Computed values

HSE (33% exact exchange) defect energies in mass action run on crystal of SnSe with sodium doping of 10^18.15 per cm³, thermally annealed at 275 °C following 325 °C growth at anion share 1 under hydrogen at 10^−2.5 bar (remark: an upper limit) finished: log10 of the compensating charge density in e/cm³ = 12
hybrid DFT (HSE06) run on Ba2AlTaO6 (space group Fm-3m) finished: calculated Eg^dir = 5.17 eV
VASP (PBEsol) run on GaAs, doped with 10^19.91 cm⁻³ Be, grown at 900 °C with anion share 0.6 finished: log₁₀ of the hole density in cm⁻³ = 19.91, acceptor depth = 0.0202 eV, log10 of the compensating charge density in e/cm³ = 15.33, solute supersaturation Δμ = -0.582 eV
DFT (r2SCAN) run on Pd2Sb (space group Cmc21) finished: magnetization M = 0.00 μ_B/atom
Quantum ESPRESSO (ultrasoft) run on Pt/Co3/Ru1/Ag1 at −2% strain finished: surface work function = 4.80 eV, ideal work of separation of the cap layer = 5.96 J/m2
hybrid DFT (HSE06) run on orthorhombic O₂ScTeY (space group Cmmm) finished: E_form = -3.03 eV/atom
DFT (r2SCAN) run on orthorhombic O₄RhV (space group Pnma) finished: E_form = -1.86 eV/atom
VASP (PBEsol, Makov-Payne) run on threefold-coordinated F in 4 nm HfO₂ on 1 nm SiO₂ with a +0.2 V dipole finished: EB = 0.000 eV, log10 threshold voltage drift (mV) = 0.123, log10 of the gate leakage current density in A/cm² = -3.91, log10 of the burst (telegraph) noise in µV = 2.45
r²SCAN+D4 run on tetragonal Al₂I₂Sb₂Zn (space group P4̄m2) finished: magnetization M = 0.00 μ_B/atom
embedded-cluster CASCI(3,5) on r²SCAN orbitals run on Cr³⁺ center in Cs₂KInF₆ under 5.3 GPa of external pressure finished: E(²E_g) = 1.970 eV, ⁴T_2 absorption–emission Stokes shift = 0.342 eV, luminescence energy = 1.422 eV
DFT (r2SCAN) run on orthorhombic Ag₂HfS₃ (space group Cmce) finished: mean atomic volume = 20.3 Å³/atom; vs measured: volume = 20.21 Å³/atom (diffraction)
Our DFT code (r²SCAN) run on crystal of ZnO grown under hydrogen at 10^0 bar, anion share 1 and a temperature of 1300 °C, with lithium doping of 10^18 per cm³ (remark: hydrogen from H2 or its compound with the anion, whichever gives it the lower chemical potential) finished: Fermi level at 300 K = 0.172 eV, acceptor depth = 0.234 eV, log₁₀(solubility/cm⁻³) = 21.21, solute supersaturation Δμ = -1.66 eV
HSE06 configuration-coordinate curves, with band edges from PBE+U shifted to HSE06 run on Ga₂₄In₁₂N₃₆:Ca (10 nm thick) finished: barrier to non-radiative electron capture = 0.606 eV
hybrid DFT (HSE06) run on threefold-coordinated oxygen vacancy adjacent to Sr in ZrO₂ at Δμ(O) = −2 eV finished: thermal ionisation energy of the first trapped electron = 1.30 eV, structural relaxation energy associated with the first electron = 0.960 eV, EB = 1.53 eV
DFT (r2SCAN) run on orthorhombic BaPd₂Si (space group Pmmn) finished: mean atomic volume = 22.9 Å³/atom
Our DFT code (PBEsol) run on SiO2: α-quartz with 3 Ge and 1 O added, and 3 Si removed, in charge state −2, structure 19a4a7 finished: relative energy (starting structure = 0) = -0.95 eV
VASP (PBEsol with hybrid band edges) run on 4H-SiC, doped with 10^18.8 cm⁻³ Al, grown at 2200 °C with anion share 1 finished: log₁₀ of the hole density in cm⁻³ = 16.46, log10 of the compensating charge density in e/cm³ = 15.35, solute supersaturation Δμ = -1.26 eV
DFT-PBEsol run on orthorhombic CoPRu (space group Pnma) finished: mean atomic volume = 11.3 Å³/atom
r²SCAN+rVV10 run on tetragonal AuBaGe₃ (space group I4mm) finished: magnetization M = 0.00 μ_B/atom
DFT (r2SCAN) run on trigonal Cl₆IrK₃ (space group P3̄1c) finished: E_form = -1.64 eV/atom; vs measured: Cl6IrK3 (phase not stated): formation enthalpy = -374 kcal/mol (single crystal)
Our DFT code (PBEsol) run on In2O3: In2O3 with 1 F and 2 H added, structure 3045c4 finished: relative energy (starting structure = 0) = -0.22 eV
DD-RSH-CAM, with the vacuum from r²SCAN+rVV10 run on CdI2-type GeI₂ (0001) surface (space group P3̄m1) finished: E_vac − E_VBM (DD-RSH-CAM, lowest-energy surface) = 5.98 eV, DD-RSH-CAM electron affinity = 3.31 eV
the study of doping limits (r²SCAN, against HSE06's band edges) run on orthorhombic Ca₂Ge finished: E_pin(p-type) − E_VBM = -0.68 eV, n-type doping limit (E_CBM − EF) = -0.52 eV
Our DFT code (PBEsol) run on Ru: the Ru(0001) surface with 1 Cu, 1 O and 1 H added, structure 2b9a32 finished: relative energy (starting structure = 0) = -2.11 eV
Our DFT code (r²SCAN) run on Cu2O, doped with 10^20.5 cm⁻³ Li, grown at 1100 °C with anion share 0.65 finished: acceptor depth = 0.145 eV
a learned potential, on slabs that it relaxed and DFT didn't run on rutile-type F₂Ni finished: Wulff-averaged surface energy from slabs optimized by a machine learning interatomic potential without DFT relaxation = 0.88 J/m2, area fraction of the dominant facet family in the Wulff shape (MLIP-relaxed slabs, no DFT relaxation) = 46 %, flatness of the Wulff construction from slabs optimized with a machine-learned interatomic potential and not with DFT = 1, elongation of the Wulff polyhedron based on surface slabs relaxed by a machine-learned force field instead of DFT = 1.1, sphericity of the equilibrium crystal shape from slabs relaxed with a machine-learning potential rather than DFT = 0.93
DFT-PBE run on rhombohedral N₂NbZr (space group R3̄m) finished: E_form = -1.36 eV/atom
DFT-PBE run on tetragonal BaGe₂Ir₂ (space group I4/mmm) finished: E_form = -0.61 eV/atom
DFT (r2SCAN) run on monoclinic H₃InO₃ (space group Cc) finished: mean atomic volume = 8.7 Å³/atom
Our DFT code (PBE-D3) run on (dimethylamino)trimethylgermane at 250 °C finished: energy at the saddle point on the oxide surface = 0.00 eV, energy change for the reaction on oxide = -0.55 eV, log10 selectivity towards oxide = 7.19, log10 of the coated area fraction on the slower surface = -6.70
r²SCAN+rVV10 run on CsBeBN2 (space group Fmmm), (001) surface finished: specific surface energy = 0.47 J/m2
DFT (r2SCAN) run on tetragonal Al₈Au₄Sm (space group I4/mmm) (remark: 4f moments left out) finished: magnetization M = 0.00 μ_B/atom